AgLaOS [No. 156] by PBEsol → formation energy from the elements -1.76 eV per atom
AuBi2Tl [No. 123] by WC (remark: doubtful: the k-mesh, or the interpolation on it, may be too coarse) → DOS near E_F (about ±0.2 eV) 0.534 states/eV per atom, average Fermi velocity 8.160 10⁵ m/s
β-AgI [P63mc] by PBEsol+D3 → calculated min. direct gap 1.225 eV [experimental value: band gap = 2.8 eV]
Fe4O5 [No. 63] by PBEsol → formation energy from the elements -1.10 eV per atom
NaNiVO4 [Cmcm] by PBE+U → unit-cell edge length a 5.653 Å, cell length b 8.857 Å, length of lattice vector c 6.790 Å
ReS4W [No. 187] by rVV10 → DOS near E_F (about ±0.2 eV) 0.651 states/eV per atom
Th2Sn3Bi3 [R-3m] by PET-OMat-S (machine-learned potential) → atomic volume 29.1 Å3/atom
K2HF [P4/mmm] by PBEsol (remark: without LO-TO splitting) → maximum zone-center phonon frequency (no LO-TO splitting) 652 cm-1
NbSi4TiV2 [No. 25] by r²SCAN → mass per unit volume 5.204 g/cm3, mean NN distance 2.553 Å, unit-cell edge length a 3.265 Å, cell length b 7.712 Å, length of lattice vector c 4.498 Å, mean bond length between the V site and its 12 nearest neighbours 2.754 Å
Mo4SSe7 [P3m1], -1.5% biaxial strain in the (0001) plane by PET-OMat-S+D3(BJ) (machine-learned potential) → atomic volume 19.0 Å3/atom
ordered Sr0.5Ca0.5SnO3 [No. 123] by rigid-ion Morse (force field) → single-crystal elastic constant C44 83.06 GPa
Si2C [P3m1] by MACE-MPA-0 (machine-learned potential) → formation energy from the elements 0.10 eV per atom
FeNi2 [No. 69] by LDA → DOS near E_F (about ±0.4 eV) 0.994 states/eV per atom, spin polarisation near the Fermi level -58.39 %, maximum site-projected spin moment 2.784 Bohr magnetons
ordered Hg0.5Zn0.5S0.875Se0.125 [No. 156], -4.5% strain along [0001], no Poisson relaxation by PET-OMat-S (machine-learned potential) → lowest Γ-point phonon frequency excluding acoustic modes (imaginary reported as negative) 17.78 cm-1
Mg2TlAl [F-43m] by MS2 → atomic volume 22.1 Å3/atom
LuNaH2F2 [R3m] by PBE0@PBE → calculated min. direct gap 6.398 eV
ordered Cd0.8Zn0.2Te [No. 44], -1.5% isotropic strain within the (001) plane by optB88-vdW → calculated min. direct gap 0.573 eV [experimental value: Cd0.8Zn0.2Te (alloy, F-43m): optical gap = 1.57 eV (300 K, transmission cut-on energy, optical transmission)]
hexagonal diamond Si [P63/mmc], +3% biaxial strain in the (0001) plane by PBEsol → strain perpendicular to the (0001) plane -0.966 %
Ni3Sb2Sn2 [No. 12], +1% isotropic strain within the (001) plane by PBE → unit-cell edge length a 12.46 Å, cell length b 4.136 Å, length of lattice vector c 5.259 Å, mass per unit volume 8.253 g/cm3, mean NN distance 2.610 Å, shortest bond length from Sn to its first coordination sphere 2.656 Å
wurtzite AlSb, +1.2% isotropic strain within the (0001) plane by PBE → atomic volume 30.8 Å3/atom [experimental value: unstrained AlSb (F-43m): volume = 28.86 Å³/atom (diffraction)]
Cd2Ni4Si7 [No. 12] by PBE → maximum site-projected spin moment 0.000 Bohr magnetons
AgLi2 [No. 191] by PBEsol → mass per unit volume 4.317 g/cm3, mean NN distance 2.624 Å, unit-cell edge length a 4.423 Å, length of lattice vector c 2.764 Å, mean bond length between the Ag site and its 14 nearest neighbours 2.884 Å
CsCl-type YZn, +2% biaxial (111) strain at constant perpendicular cell length by PBE → lowest Γ-point phonon frequency excluding acoustic modes (imaginary reported as negative) 135.4 cm-1
ordered In0.5Al0.5N [No. 156] by PBE0@PBE → calculated band gap 2.68 eV [experimental value: In0.5Al0.5N (alloy, wurtzite, P63mc): optical gap = 2.56 eV (film, sputtered on sapphire, degenerate n-type 10^20-10^21 cm-3, Burstein-Moss shifted)]